Computed values

Formula  Symmetry  Case  Functional  Remark  Result  observed
CuAl2Se3I  Cm  -  DFT (PBEsol)  -  calculated minimum direct energy gap 1.155 eV  -
Mg₂ScNbO₆  R3, #146  -  MVS  -  calculated minimum direct energy gap 4.523 eV  -
rhombohedral barium metatitanate  -  under biaxial strain of +1.6% in the (112̄0) plane, other dimensions fixed  HISS  -  calculated minimum direct energy gap 5.304 eV  unstrained BaTiO3 (tetragonal, P4mm): smallest direct gap 3.05 eV (single crystal, 298 K, from k^2 extrapolation, optical absorption edge)
NbVO5  Pmn21  +1.6% biaxial strain in the (001) plane  DSH  -  calculated minimum direct energy gap 4.812 eV  -
stannite Cu₂ZnSiTe₄  I4̄2m, #121  P = 1.5 GPa  DD-RSH-CAM  -  calculated minimum direct energy gap 1.353 eV  Cu2ZnSiTe4 (stannite, I-42m) at ambient pressure: band gap 1.47 eV (300 K, direct)
ZrSe2  R-3m  -  DD-RSH-CAM  -  calculated minimum direct energy gap 1.847 eV  ZrSe2 (P-3m1): smallest direct gap 1.61 eV
ZrTi₃S₈  R3̄m, #166  -  OFR2  -  calculated minimum direct energy gap 0.218 eV  -
CaZn₂P₂  P3̄m1, #164  under biaxial strain of +3% in the (0001) plane, other dimensions fixed  HSE06@PBE  -  calculated minimum direct energy gap 1.445 eV  -
CaHgSe₂  R3̄m, #166  -  PBE0  -  calculated minimum direct energy gap 2.240 eV  -
Ga3AlSbP3  Pm  -  HISS  -  calculated minimum direct energy gap 1.294 eV; reciprocal of the direction-averaged inverse hole effective mass 0.226 m₀  -
Ag₂GeTe₂S  Cmc2₁, #36  P = 2 GPa  B1WC  -  calculated minimum direct energy gap 1.057 eV  -
BaSrAgBi  F4̄3m, #216  ε_biax = +1.5% in the (111) plane  HISS  -  calculated minimum direct energy gap 0.578 eV; strain energy 2.766 meV/atom; average in-plane stress (σ_xx + σ_yy)/2 (tensile > 0) 0.821 GPa  -
Ir₄P₄TeSe₃  R3, #146  -  vdW-DF3-opt1  -  calculated minimum direct energy gap 1.675 eV  -
CdHg₅S₂Se₄  P1, #1  under biaxial strain of +1% in the (001) plane, other dimensions fixed  CAM-B3LYP  -  calculated minimum direct energy gap 2.417 eV  -
SnTaNbO₆  Cm, #8  ε_biax = -0.5% in the (001) plane  DFT (PBEsol)  -  calculated minimum direct energy gap 2.288 eV  -
half-Heusler yttrium platinum antimonide  -  uniaxially strained by -0.75% along [111]  LDA (VWN)  doubtful: the gap is so narrow that the bands may be crossed or inverted  calculated minimum direct energy gap 0.052 eV  unstrained YPtSb (F-43m): band gap 0.16 eV (high-temperature resistivity)